According to DFT (LDA), NaSb₂NbO₆ (P4mm, #99) (remark: doubtful: it includes the strain energy of another functional's geometry) has a ΔH_f of -1.9 eV per atom.

At the DFT-PBE level, PtAuNiAl (Pmmm, #47) (under 9 GPa pressure) (remark: doubtful) shows a mean density of states in a window of roughly ±0.2 eV centred on E_F of 0.230 states/eV per atom.

At the DFT-PBE level, Sn7C4Ge3 (R3m) (at 3 GPa) shows an average volume per atom of 21 A^3/atom.

According to revPBE, TlVCSn (P3m1, #156) has a mean density of states in a window of roughly ±0.2 eV centred on E_F of 0.625 states/eV per atom and a mean Fermi velocity ⟨v_F⟩ of 2.514 10⁵ m/s.

According to DFT-PBEsol, CuZn (R-3m) (+1.5% biaxial strain in the (0001) plane) has a mean density of states in a window of roughly ±0.2 eV centred on E_F of 0.278 states/eV per atom and a ⟨σ_∥⟩ (tension positive) of 3.612 GPa.

At the PET-OMat-S (machine-learned potential) level, GeSiP2 (Cm) (+4.5% biaxial strain in the (010) plane, other dimensions held) shows a ΔE vs. the undeformed cell of 36.91 meV atom⁻¹ and a ⟨σ_∥⟩ (tension positive) of 6.792 GPa.

At the SevenNet-0 (machine-learned potential) level, TlGaZr2O6 (Amm2) shows a minimum optical phonon frequency ω_min at the Γ point (imaginary modes negative) of -42.39 1/cm.

At the PBE+D3(BJ) level, ZnPb₃O₄ (P4mm, #99) (+1% axial strain in the [100] direction) shows an average volume per atom of 18 A^3/atom.

At the PET-OMat-S (machine-learned potential) level, InGa₂AuSb₄ (Pmm2, #25) shows a ΔH_f of 0.0 eV per atom.

According to PET-MAD-S 1.6 (machine-learned potential), D022 TiAl₃ (I4/mmm, #139) has an average volume per atom of 16 A^3/atom.

According to DFT-PBEsol, ScMnSi (P-62m, #189) (alternating spin-up and spin-down (0001) planes) has a crystal density of 4.676 g/cm³ and an average nearest-neighbor distance of 2.532 Å. In the lab, ScMnSi (Fe2P type, P-62m) shows a density of 4.44 g/cm³ (X-ray density, X-ray diffraction).

According to PBE+D3(BJ), HfZrS₃Se (P3m1, #156) (+3.6% biaxial strain parallel to (0001), zero out-of-plane strain) has a ΔE vs. the undeformed cell of 26.70 meV atom⁻¹ and a ⟨σ_∥⟩ (tension positive) of 5.045 GPa.

According to DFT-PBEsol, BaSrO₂ (P4/mmm, #123) (under 6 GPa pressure) has a ΔV/V of -6.014 %.

At the DFT (r2SCAN) level, lanarkite (Pb₂SO₅) (+1% biaxial strain parallel to (001)) shows a maximum distance from S to its first-shell neighbors of 1.487 Å and a (001) out-of-plane strain of -0.775 %.

At the r2SCAN+D4 level, In2Ga2SSe3 (P3m1) (+0.5% uniaxial strain along [1-100]) shows an average volume per atom of 26 A^3/atom.

According to MACE-MPA-0 (machine-learned potential), CuAl₄ (Ccce, #68) (under 2.5 GPa pressure) has an average volume per atom of 16 A^3/atom.

According to SevenNet-l3i5 (machine-learned potential), WRh₃ (P6₃/mmc, #194) has an average volume per atom of 15 A^3/atom. Experimentally, WRh3 (P63/mmc) has a volume of 14.00 Å³/atom (diffraction).

At the DFT-PBEsol level, Cd₃HgZnSe₅ (Cm, #8) (remark: without LO-TO splitting) shows a highest-frequency Γ mode without LO–TO splitting of 209 1/cm.

According to DFT-PBEsol, ZrSi₂N₄ (R3m, #160) has a m_e* of 0.79 m₀.

At the DFT-PBE level, GeSi₂O₆ (C222, #21) (-1% axial strain in the [001] direction) shows an average volume per atom of 15 A^3/atom.

According to PET-OMat-S (machine-learned potential), Sc₂GaAlN₄ (R3m, #160) has a minimum optical phonon frequency ω_min at the Γ point (imaginary modes negative) of 102.7 1/cm.

According to vdW-DF-cx, Zr₂HfO₆ (I4/mmm, #139) (under 1.5 GPa pressure) has a theoretical band gap E_g of 3.3 eV.

At the WC level, a 2D form of AuCl (under an in-plane biaxial strain of -0.5%) shows a m_e* of 3.02 m₀.

According to PET-OMat-S (machine-learned potential), TiSiC₂ (P3m1, #156) (+1% biaxial strain parallel to (0001)) has a minimum optical phonon frequency ω_min at the Γ point (imaginary modes negative) of 195.5 1/cm.

At the DFT-PBEsol level, HfZrWMo3 (R3m) (-3% biaxial strain in the (0001) plane) shows a (0001) out-of-plane strain of 2.994 %.

At the DFT (r2SCAN) level, Ge3SiO8 (C2) (+0.8% biaxial strain in the (010) plane) shows a theoretical minimum direct band gap of 4.274 eV.

At the DFT-PBEsol level, CaZn₃O₄ (I-42m, #121) (-0.5% axial strain in the [100] direction) shows a directional harmonic mean hole mass ⟨1/m_h*⟩⁻¹ of 1.082 m₀, a ΔE vs. the undeformed cell of 0.053 meV atom⁻¹ and an axial stress under uniaxial loading (tensile positive) of -0.229 GPa.

At the PET-OMat-S (machine-learned potential) level, AlFe₃O₆ (R3, #146) shows an elastic constant C44 of 89.87 GPa, a VRH Poisson's ratio of 0.294, a polycrystalline longitudinal sound velocity of 8.200 km s⁻¹, a transverse wave speed c_T in a polycrystalline solid of 4.431 km s⁻¹ and a Debye characteristic temperature from elastic data of 681.3 K.

According to revPBE, YSc₂InN₄ (P4mm, #99) (under 7.5 GPa pressure) has a theoretical band gap E_g of 0.5 eV.

According to DFT (r2SCAN), L12 Pd₃Pt (lattice parameters set to Pd₃Fe values) has a mean density of states in a window of roughly ±0.2 eV centred on E_F of 1.743 states/eV per atom and a mean Fermi velocity ⟨v_F⟩ of 2.925 10⁵ m/s.

According to DFT-PBE, CaMgCuS₃ (P-6, #174) (+2% axial strain in the [0001] direction) has a cell parameter a of 6.307 Å, a unit-cell edge length c of 3.712 Å, a crystal density of 2.910 g/cm³, an average nearest-neighbor distance of 2.404 Å, a min. Cu–1NN distance of 2.224 Å and a maximum distance from Cu to its first-shell neighbors of 2.224 Å.

According to DFT (r2SCAN), a 2D form of ZrSSe (remark: doubtful) has an ionization energy of 6.8 eV.